DFT results

| compound | space group | case | theory | remark | result | experiment |
|---|---|---|---|---|---|---|
| Co2Ag2Cu3 | I4mm, #107 | - | DFT-HSE06 | - | density of states within about 0.2 eV of the Fermi level 0.310 states/eV per atom; spin polarisation near the Fermi level -27.64 %; largest spin moment on one atom 2.363 μB | - |
| La2Ni4ZnGa3 | P-4m2 | +2.4% uniaxial strain along [110], other dimensions held | SCAN+rVV10 | - | density of states within about 0.2 eV of the Fermi level 0.786 states/eV per atom | - |
| MgIn2GeN4 | Pmm2 | on the lattice of MgIn2SnN4 | LAK | - | density of states within about 0.2 eV of the Fermi level 0.046 states/eV per atom | - |
| SrAu5Zn | I-4m2, #119 | - | BLYP | doubtful: the k-mesh, or the interpolation on it, may be too coarse | density of states within about 0.2 eV of the Fermi level 0.346 states/eV per atom | - |
| TiTaNiCu2 | P4/nmm, #129 | -3.6% biaxial strain in the (110) plane | mTASK | - | density of states within about 0.2 eV of the Fermi level 0.480 states/eV per atom | - |
| Ta5Fe4Co | P4/mmm | - | DFT-r2SCAN | - | density of states within about 0.2 eV of the Fermi level 0.605 states/eV per atom; spin polarisation near the Fermi level 68.07 %; largest spin moment on one atom 1.557 μB | - |
| ZrTiTa2N4 | Pmm2 | - | DFT-PBEsol | - | density of states within about 0.2 eV of the Fermi level 0.357 states/eV per atom | - |
| ZrMo7 | P4/mmm, #123 | - | r²SCAN-L | - | density of states within about 0.2 eV of the Fermi level 0.535 states/eV per atom | - |
| NiAl2 | C2/m, #12 | - | DFT-r2SCAN | - | density of states within about 0.2 eV of the Fermi level 0.374 states/eV per atom | - |
| TiTa3C3Si | R3m | - | DFT-PBEsol | - | density of states within about 0.2 eV of the Fermi level 0.441 states/eV per atom | - |
| Hf3Ni3Ge2Si | P-62m | +1.2% biaxial strain in the (10-10) plane | DFT-PBEsol | - | density of states within about 0.2 eV of the Fermi level 0.505 states/eV per atom; energy relative to the unstrained cell 3.452 meV/atom; mean in-plane stress, positive in tension 3.106 GPa | - |
| AsGa3N4 | Pmm2, #25 | on the lattice of InGa3N4 | MS-B86bl | - | density of states within about 0.2 eV of the Fermi level 0.130 states/eV per atom | - |
| WAg2Ni2 | C2/m, #12 | - | mBEEF | - | density of states within about 0.2 eV of the Fermi level 0.355 states/eV per atom | - |
| CoSnO3 | R-3 | - | DFT-PBEsol | - | density of states within about 0.2 eV of the Fermi level 0.753 states/eV per atom; spin polarisation near the Fermi level -99.31 %; largest spin moment on one atom 2.572 μB | - |
| IrCu4Al5 | P4/mmm | - | DFT-r2SCAN | - | density of states within about 0.2 eV of the Fermi level 0.274 states/eV per atom | - |
| Ca2MgAu2 | Immm, #71 | - | BEEF-vdW | - | density of states within about 0.2 eV of the Fermi level 0.537 states/eV per atom | - |
| YHfTi2N4 | P2/m, #10 | - | DFT-r2SCAN | - | density of states within about 0.2 eV of the Fermi level 0.378 states/eV per atom | - |
| TiPbSe | P4/nmm, #129 | - | WC | - | density of states within about 0.2 eV of the Fermi level 0.619 states/eV per atom | - |
| ordered AlAs0.4Sb0.6 | R-3m, #166 | - | TM | - | density of states within about 0.2 eV of the Fermi level 0.390 states/eV per atom | - |
| Sb2Te3 | R-3m | +0.75% biaxial strain in the (10-10) plane | DFT (LDA) | - | density of states within about 0.2 eV of the Fermi level 0.271 states/eV per atom | - |
| HfZrCdC | Amm2, #38 | +1.12% shear strain between [100] and [010] | DFT-PBEsol | - | density of states within about 0.2 eV of the Fermi level 0.375 states/eV per atom; energy relative to the unstrained cell 0.607 meV/atom; shear stress 1.084 GPa | - |
| Ag5NiSn2 | R3m, #160 | - | DFT-r2SCAN | - | density of states within about 0.2 eV of the Fermi level 0.342 states/eV per atom | - |
| Fe3Ge | Fm-3m, #225 | +1.5% uniaxial strain along [111] | BEEF-vdW | - | density of states within about 0.2 eV of the Fermi level 0.768 states/eV per atom; mean Fermi velocity 2.906 10⁵ m/s; spin polarisation near the Fermi level -23.84 %; largest spin moment on one atom 2.539 μB; magnetocrystalline anisotropy (positive for an easy axis) 0.002 meV/atom; magnetocrystalline anisotropy per volume (positive for an easy axis) 0.026 MJ/m³ | unstrained Fe3Ge (Pm-3m): ordered moment = 2.2 μB (for Fe, magnetization and Mossbauer spectroscopy) |
| LaMg2Si2 | P-3m1, #164 | - | DFT (LDA) | - | density of states within about 0.2 eV of the Fermi level 0.602 states/eV per atom | - |
| Mg2LaAs2 | P-3m1, #164 | +1.5% biaxial strain in the (0001) plane | DFT-r2SCAN | - | density of states within about 0.2 eV of the Fermi level 0.378 states/eV per atom; energy relative to the unstrained cell 3.687 meV/atom; mean in-plane stress, positive in tension 1.697 GPa | - |
| ordered Ge0.5Sn0.5PbC | I-4m2, #119 | - | HISS | - | density of states within about 0.2 eV of the Fermi level 0.326 states/eV per atom | - |
| ScTe | P63/mmc | - | WC | - | density of states within about 0.2 eV of the Fermi level 0.552 states/eV per atom | - |
| ordered Sc2Cd0.5Zn0.5Cu | R-3m, #166 | -0.75% biaxial strain in the (0001) plane | r²SCAN+D3(BJ)-ATM | - | density of states within about 0.2 eV of the Fermi level 0.705 states/eV per atom; energy relative to the unstrained cell 1.217 meV/atom; mean in-plane stress, positive in tension -1.461 GPa | - |
| PbHg2SSe2 | P3m1, #156 | - | r²SCAN+rVV10 | - | density of states within about 0.2 eV of the Fermi level 0.149 states/eV per atom | - |
| PtNi2Ge | I-4m2 | - | MS-PBEl | - | density of states within about 0.2 eV of the Fermi level 0.751 states/eV per atom; mean Fermi velocity 3.501 10⁵ m/s | - |
| Nb5Mo | P4/mmm | - | DFT-HSE06 | - | density of states within about 0.2 eV of the Fermi level 0.919 states/eV per atom | - |
| Sr2P2O5 | Immm, #71 | on the lattice of Sr2B2O5 | DFT-r2SCAN | - | density of states within about 0.2 eV of the Fermi level 0.334 states/eV per atom | - |